DFT results

La2P2PtRh in P-6m2 by r²SCAN => mean interband ε2 from 800 to 2500 nm 27
AgCsF6Ge in P312 by r²SCAN shifted to the HSE06 gap => onset of direct absorption at 1 per μm 7.54 eV, calculated onset above band gap 2.46 eV, onset of direct absorption at 10 per μm 8.43 eV, direct absorption at 589 nm 0.00 per μm, efficiency of an ideal solar cell 0.5 μm thick by direct absorption 0.0 %
CoP2 in P21/c by r²SCAN => bulk modulus 176 GPa
HfSc2Zn6 in P6/mmm by r²SCAN => plasma frequency 4.71 eV, rms Fermi velocity 5.14 ×10⁵ m/s, resistivity times mean free path 12.2 ×10⁻¹⁶ Ω m², lowest plasma frequency 3.88 eV, highest plasma frequency 6.05 eV, resistivity times mean free path along best axis 7.70 ×10⁻¹⁶ Ω m²
NaMn(AsO4)(CO3) in P21 by r²SCAN+U => mean Bader charge (Na) 0.91 e, mean Bader charge (Mn) 2.05 e, mean Bader charge (C) 2.37 e, mean Bader charge (As) 2.87 e, mean Bader charge (O) -1.17 e
BiCrO4 in Cmcm by HSE => calculated band gap 2.26 eV
KMn8O16 in P-1 by r²SCAN+U => magnetisation 0.55 T, spin polarisation at Fermi level 100 %
Ho4Sb3 in I-43d by r²SCAN+rVV10 => states at Fermi level with spin-orbit coupling 0.92 per eV per atom
CaGe2IrY in C2/m by r²SCAN => states at Fermi level with spin-orbit coupling 0.37 per eV per atom
CaGa2Pt4 in P42/mnm by r²SCAN (remark: metallic, and in good metals electrons carry most of the heat) => bulk over shear modulus 3.12, longitudinal sound speed 4.20 km/s, transverse sound speed 1.99 km/s, mean sound speed 2.24 km/s, Debye temperature 258 K, minimum lattice thermal conductivity 0.68 W/(m K)
Cu4Pt3Ti2 in C2/m by r²SCAN => interband ε2 (0.5 eV) 38, interband ε2 (0.75 eV) 30, interband ε2 (1 eV) 25, interband ε2 (1.25 eV) 23, interband ε2 (1.5 eV) 24, interband ε2 (2 eV) 32
Rh5B2 in C2/c by r²SCAN => states at the Fermi level per eV per atom of its element (Rh 4d) 1.28, states at the Fermi level per eV per atom of its element (B 2p) 0.095
LiCoFeO4 in Imma by r²SCAN+U => energy above hull 56 meV/atom, density 4.81 g/cm³
PbGd2F8 in C2/m by r²SCAN => electron density of states mass 9.7 m_e, effective density of conduction states at 300 K 7.6e+20 per cm³, distance to the next conduction band of its spin 0.01 eV, hole mass 8.0 m_e, hole density of states mass 18 m_e, effective density of valence states at 300 K 1.9e+21 per cm³
CaIrPtGa2 in P4/nmm by r²SCAN => elastic constant (C11) 159 GPa, elastic constant (C12) 93.3 GPa, elastic constant (C13) 119 GPa, elastic constant (C33) 186 GPa, elastic constant (C44) 37.8 GPa, elastic constant (C66) 43.3 GPa
LaPRu2Si in I4mm by r²SCAN => reflectance (450 nm) 40 %, reflectance (550 nm) 46 %, reflectance (633 nm) 42 %, reflectance (650 nm) 41 %
CuGa2LaPt in P4/nmm by r²SCAN => formation energy -0.80 eV per atom
BaGaGePt2 in P4/nmm by r²SCAN => resistivity times mean free path along worst axis 30.0 ×10⁻¹⁶ Ω m²
C12H24Cl2CuN4O18Sr2 in P-1 by r²SCAN+rVV10 => elastic constant (C44) 9.8 GPa, elastic constant (C55) 13.6 GPa, elastic constant (C66) 12.9 GPa, elastic constant (C14) 0.1 GPa, elastic constant (C15) 4.9 GPa, elastic constant (C16) 4.6 GPa
B2O6Sr2Zn in C2/m by r²SCAN shifted to the HSE06 gap => onset of direct absorption at 1 per μm 6.66 eV, calculated onset above band gap 0.82 eV, onset of direct absorption at 10 per μm 7.60 eV, direct absorption at 589 nm 0.00 per μm, efficiency of an ideal solar cell 0.5 μm thick by direct absorption 0.0 %
GeMn in P6/mmm by r²SCAN => bulk modulus 128 GPa; vs expt.: GeMn (cubic B20, P213): bulk modulus = 106 GPa (powder, neutron diffraction under pressure)
Br6GdTl3 in P21/c by r²SCAN+rVV10 => electrons per atom (filled shells, Br 4p) 5.4, band centre from the valence band top (filled shells, Br 4p) -1.63 eV
P2PtSr in P2/m by r²SCAN => states at Fermi level with spin-orbit coupling 0.08 per eV per atom
C14H16CoN6O4S2 in P-1 by r²SCAN+rVV10 => magnetisation 0.079 T
Hf6CuBi2 in P-62m by r²SCAN => quadrupole coupling size (Bi) 27.6 MHz, highest NQR line (Bi) 4.60 MHz
BiGaHRb in P3m1 by r²SCAN+rVV10 => formation energy -0.35 eV per atom
BaBiPt2Sb in P21/m by r²SCAN+rVV10 => quadrupole coupling size (Bi) 130 MHz, highest NQR line (Bi) 21.6 MHz, field gradient Vzz (Sb) -17.9 ×10²¹ V/m², field gradient's asymmetry (Sb) 0.36, quadrupole coupling size (Sb) 235 MHz, highest NQR line (Sb) 68.7 MHz
spinel In2MgSe4 by r²SCAN with spin–orbit coupling => valence spin splitting 0.00 meV, valence spin splitting coefficient α 0.00 eV Å, conduction spin splitting 0.00 meV, conduction spin splitting coefficient α 0.00 eV Å
AgCl8Ga2Tl in R-3 by r²SCAN+rVV10 => formation energy -1.30 eV per atom
CdCsSmTe3 in Cmcm by r²SCAN+rVV10 => band centre from the valence band top (filled shells, Te 5s) -10.40 eV, electrons per atom (filled shells, Te 5p) 4.9, band centre from the valence band top (filled shells, Te 5p) -1.72 eV
Au4Zn3Zr2 in C2/m by r²SCAN => states at Fermi level with spin-orbit coupling 0.41 per eV per atom
NaPdPtO4 in Imma by r²SCAN => magnetic moment 0.00 μB per atom